{"compound": "InGa2Al2P5", "space_group": "Cm", "system": "(010) surface, 3.9 Å film", "method": "r²SCAN", "calculated direct band gap [eV]": 2.489}
{"compound": "AlW", "space_group": "Fd-3m", "method": "PBEsol+SOC", "density of states within about 0.2 eV of the Fermi energy [states/eV per atom]": 0.217, "mean magnitude of the group velocity on the Fermi surface [10⁵ m/s]": 3.750}
{"compound": "Sn3AuSb2", "space_group": "I4/mmm", "system": "Ge_Sn center (next to 4 Au and 2 Sb), 1 out of 15", "method": "GGA-PBEsol", "density of states within about 0.4 eV of the Fermi energy [states/eV per atom]": 0.458}
{"compound": "Al2NiNb", "space_group": "P4/mmm", "system": "(110)-oriented surface, film thickness 10.1 Å", "method": "BLYP", "vacuum work function [eV]": 3.96}
{"compound": "K2RbCs3Sb2", "space_group": "P3m1", "system": "(11-20)-oriented surface, film thickness 12.3 Å", "method": "sX-LDA", "remark": "doubtful", "VBM depth below vacuum [eV]": 2.43}
{"compound": "Sn2Fe3MnF12", "space_group": "C2", "method": "r²SCAN", "maximum atom-resolved spin moment [Bohr magnetons]": 4.382}
{"compound": "SrAg2Zn2", "space_group": "P4/nmm", "method": "r²SCAN", "volume [A^3/atom]": 21.7}
{"compound": "LaCu2F8", "space_group": "I422", "system": "neutral Cu vacancy, 33-atom cell", "method": "HISS", "total magnetization of the cell [Bohr magnetons]": 0.000, "maximum atom-resolved spin moment [Bohr magnetons]": 0.051}
{"compound": "Ba2Sr6Ca", "space_group": "C2/m", "method": "optPBE-vdW", "remark": "doubtful: it includes the strain energy of another functional's geometry", "E_form [eV atom⁻¹]": 0.02}
{"compound": "InHfSc2", "space_group": "P4/mmm", "method": "GGA-PBEsol", "E_form [eV atom⁻¹]": -0.26}
{"compound": "In4NAs2Sb", "space_group": "R3m", "system": "neutral V_In center (next to 3 As and 1 Sb), calculated in a cell of 32 atoms", "method": "BEEF-vdW", "density of states within about 0.4 eV of the Fermi energy [states/eV per atom]": 0.310}
{"compound": "PbFCl-type BaFI", "system": "(100)-oriented surface, film thickness 9.2 Å", "method": "BLYP", "VBM depth below vacuum [eV]": 4.96}
{"compound": "RhPtLaGe2", "space_group": "P4/nmm", "method": "GGA-PBEsol", "bulk modulus [GPa]": 144}
{"compound": "Ni9Ge2As", "space_group": "P4/mmm", "system": "In_Ge center, 1 out of 8", "method": "HSE", "substitution energy E_sub [eV]": 0.84}
{"compound": "BaFe2P2O8", "space_group": "R-3", "method": "GGA-PBEsol", "remark": "doubtful: the result may have an error that comes from the set-up or the analysis", "calculated largest E_g near the Fermi energy [eV]": 0.330, "experiment": "optical gap = 1.5 eV (optical spectroscopy)"}
{"compound": "TaNbRh6Co6Al2", "space_group": "Imm2", "method": "r2SCAN+rVV10", "volume [A^3/atom]": 12.7}
{"compound": "Mn2ZnTe4", "space_group": "I4_1/amd", "method": "BLYP", "density of states within about 0.4 eV of the Fermi energy [states/eV per atom]": 0.492, "spin polarisation near the Fermi level [%]": 46.69, "maximum atom-resolved spin moment [Bohr magnetons]": 4.000}
{"compound": "Pd4BaB", "space_group": "Pnma", "system": "neutral Pd_i center, 24-atom cell, chemical potentials of the pure elements", "method": "r²SCAN", "energy of formation [eV]": 2.41}
{"compound": "Cu8Ag", "space_group": "R-3", "system": "(10-11)-oriented surface, film thickness 7.6 Å", "method": "r2SCAN+D4", "surface energy γ [J m-2]": 2.12}
{"compound": "ZrNb4CrC6", "space_group": "P2/m", "system": "neutral C vacancy (site 1 of 4), 24-atom cell", "method": "HSE", "remark": "not the ground state", "density of states within about 0.4 eV of the Fermi energy [states/eV per atom]": 0.244, "spin polarisation near the Fermi level [%]": -1.97}
{"compound": "SnCuNb2", "space_group": "P4/mmm", "system": "neutral V_Sn center, 32-atom cell, chemical potentials of the pure elements", "method": "HSE", "remark": "doubtful: it includes the strain energy of another functional's geometry", "energy of formation [eV]": 3.84}
{"compound": "Hf2AsP", "space_group": "R-3m", "system": "(10-10)-oriented surface, film thickness 4.3 Å", "method": "HSE", "calculated E_g [eV]": 0.00}
{"compound": "InSc6YN8", "space_group": "C2/m", "system": "O_N center (next to 4 Sc and 2 Y), 1 out of 16", "method": "r²SCAN", "cell parameter a [angstrom]": 10.24, "length of lattice vector b [angstrom]": 4.569, "unit-cell parameter c [angstrom]": 9.121, "average distance from the dopant site to its 6 nearest neighbors [angstrom]": 2.341, "relative change in mean atomic volume [%]": -0.364}
{"compound": "InPt4", "space_group": "Imma", "system": "(001)-oriented surface, film thickness 20.8 Å", "method": "r²SCAN", "average nearest-neighbour interatomic distance [angstrom]": 2.699, "separation of the film's two opposite outermost atomic planes [angstrom]": 19.26, "shortest interatomic distance [angstrom]": 2.635}
{"compound": "Ge11Si", "space_group": "R3", "system": "neutral Si vacancy, 48-atom cell, Si-rich", "method": "HSE", "remark": "doubtful: it includes the strain energy of another functional's geometry", "energy of formation [eV]": 3.02}
{"compound": "RuCaSr2O6", "space_group": "Fm-3m", "method": "LDA", "remark": "not the ground state; doubtful", "volume [A^3/atom]": 13.1}
{"compound": "TiHf3Se6Te2", "space_group": "P2/m", "system": "neutral V_Se center (next to 2 Hf and 1 Ti), 24-atom cell, chemical potentials of the pure elements", "method": "HSE06+D3(BJ)", "remark": "doubtful: it includes the strain energy of another functional's geometry", "energy of formation [eV]": 3.96}
{"compound": "YSc3Al4N8", "space_group": "Cm", "system": "neutral N vacancy (site 6 of 8), 48-atom cell, from the pure elements", "method": "optPBE-vdW", "remark": "doubtful: it includes the strain energy of another functional's geometry", "energy of formation [eV]": 4.22}
{"compound": "PtIr2Fe", "space_group": "I-4m2", "system": "(100)-oriented surface, film thickness 7.6 Å", "method": "HISS", "remark": "doubtful", "vacuum work function [eV]": 5.07}
{"compound": "Ca3Hg2As4", "space_group": "C2/m", "method": "r2SCAN+SOC", "remark": "doubtful: it includes the strain energy of another functional's geometry", "E_form [eV atom⁻¹]": -0.87}
{"compound": "TaNb2WS8", "space_group": "Imm2", "method": "optB88-vdW", "calculated E_g [eV]": 0.00}
{"compound": "AlB2-type VB2", "space_group": "P6/mmm", "system": "(10-11)-oriented surface, film thickness 3.9 Å", "method": "LDA", "remark": "doubtful: it includes the strain energy of another functional's geometry", "surface energy γ [J m-2]": 3.00}